Calculated properties

With revPBE, we obtain for Ba2TbNbO6 [I4/m] a cell parameter a of 6.050 Å and a unit-cell parameter c of 8.623 Å. When it is measured, a = 5.984, c = 8.482 Å (diffraction).
Calculations on Nb3Se5Cl7 [P21/m] with PBE (remark: it relaxed far from the starting structure) yield a cell parameter a of 9.131 Å, a unit cell dimension b of 12.645 Å, a unit-cell parameter c of 8.575 Å and a beta of 106.37 deg.
Calculations on Au2Zr [I4/mmm] with RPBE yield a cell parameter a of 3.624 Å and a unit-cell parameter c of 8.913 Å. Experiment gives Au2Zr (I4/mmm) a = 3.544, c = 8.732 Å (MoSi2 type).
Calculations on Pt5Se4 [P21/c] with HSE06+D3 yield a cell parameter a of 6.537 Å, a unit cell dimension b of 4.542 Å, a unit-cell parameter c of 11.006 Å and a beta of 101.76 deg. Experiment gives Pt5Se4 (P21/c) a = 6.584, b = 4.602, c = 11.1 Å (single crystal, X-ray diffraction, on the paper's own axes).
With HSE06+D3, we obtain for B1 MgO a cell parameter a of 4.151 Å. Experiment gives it a = 4.211 Å (periclase, powder, from sulfate calcined at 1200-1500 C, 30 nm crystallites).
With PBEsol, we obtain for beta-SrCN2 a cell parameter a of 3.944 Å and a unit-cell parameter c of 15.032 Å. Experimentally, it has a = 3.973, c = 15.028 Å (293 K, diffraction).
With BEEF-vdW, we obtain for WK2O4 [C2/m] a cell parameter a of 12.664 Å, a unit cell dimension b of 6.281 Å, a unit-cell parameter c of 7.748 Å and a beta of 116.01 deg. Experimentally, WK2O4 (C2/m) has a = 12.39, b = 6.105, c = 7.56 Å (crystal structure determination, on the paper's own axes).
Calculations on calcite-type VBO3 with HSEsol yield a cell parameter a of 4.580 Å and a unit-cell parameter c of 14.398 Å. When it is measured, a = 4.573, c = 14.32 Å (diffraction).
Calculations on CaC2-type LuC2 [I4/mmm] with optB86b-vdW yield a cell parameter a of 3.541 Å and a unit-cell parameter c of 6.029 Å. As measured, LuC2 (I4/mmm) has a = 3.563, c = 5.964 Å (CaC2 type, 297 K, neutron diffraction).
Calculations on FeB-type TiSi [Pnma] with optB86b-vdW yield a cell parameter a of 6.508 Å, a unit cell dimension b of 3.636 Å and a unit-cell parameter c of 4.989 Å. When it is measured, a = 6.55, b = 3.64, c = 4.99 Å (published cell of synthetic TiSi, on the paper's own axes).
With PBEsol, we obtain for TeCl4 [C2/c] a cell parameter a of 17.648 Å, a unit cell dimension b of 10.708 Å, a unit-cell parameter c of 15.751 Å and a beta of 116.11 deg.
Calculations on LaTe3 [Cmcm] with revTPSS yield a cell parameter a of 4.395 Å, a unit cell dimension b of 26.544 Å and a unit-cell parameter c of 4.396 Å. In the lab, it shows a = 4.405, c = 4.42 Å (on the paper's own axes).